Computed values

When PdCo2 (P-3m1) is calculated with MEAM (force field), the average volume per atom is 12 Å³ per atom. In experiments on Hg3Bi2S2Cl8 (C2/m), the volume is 26.40 Å³/atom (293 K, diffraction). When Hg3Bi2S2Cl8 (C2/m) is calculated with r2SCAN+D3(BJ), the average volume per atom is 27 Å³ per atom. We ran PBE on CdMnTe2 (R3m) (remark: not the ground state) and found that its average volume per atom is 34 Å³ per atom. When CaPbSnHfO6 (Pmm2) is calculated with PBE, the average volume per atom is 14 Å³ per atom. We ran SevenNet-0 (machine-learned potential) on MnCo (P-6m2) and found that its average volume per atom is 10 Å³ per atom. We ran PBEsol on SnSi7 (Pm) and found that its average volume per atom is 22 Å³ per atom. We ran PBE on NbMo5 (Cmmm) and found that its average volume per atom is 16 Å³ per atom. We ran EAM (force field) on B2 WMo (Pm-3m) and found that its average volume per atom is 16 Å³ per atom. Experiment gives H4SnN2F2 (C2/m) a volume of 9.46 Å³/atom (293 K, diffraction). We ran rev-vdW-DF2 on H4SnN2F2 (C2/m) and found that its average volume per atom is 10 Å³ per atom. When GeSe2 (P-3m1) is calculated with rev-vdW-DF2, the average volume per atom is 23 Å³ per atom. Measurements on RuP2 (Pnnm) find a volume of 14.42 Å³/atom (diffraction). When marcasite RuP2 is calculated with PBEsol, the average volume per atom is 14 Å³ per atom. In experiments on PbTe (Fm-3m), the volume is 33.90 Å³/atom (diffraction). When rock-salt PbTe is calculated with GFN1-xTB (tight binding), the average volume per atom is 30 Å³ per atom. When β-InSe is calculated with PET-OMAD-S+D3(BJ) (machine-learned potential), the average volume per atom is 28 Å³ per atom. When CdGeBr6 (R3) is calculated with r2SCAN+D3(BJ), the average volume per atom is 29 Å³ per atom. Experimentally, Ca3NBi (Pm-3m) has a volume of 23.36 Å³/atom (diffraction). When antiperovskite Ca3NBi is calculated with MACE-MPA-0 (machine-learned potential), the average volume per atom is 24 Å³ per atom. We ran r²SCAN on SnSi3O8 (C2) and found that its average volume per atom is 15 Å³ per atom.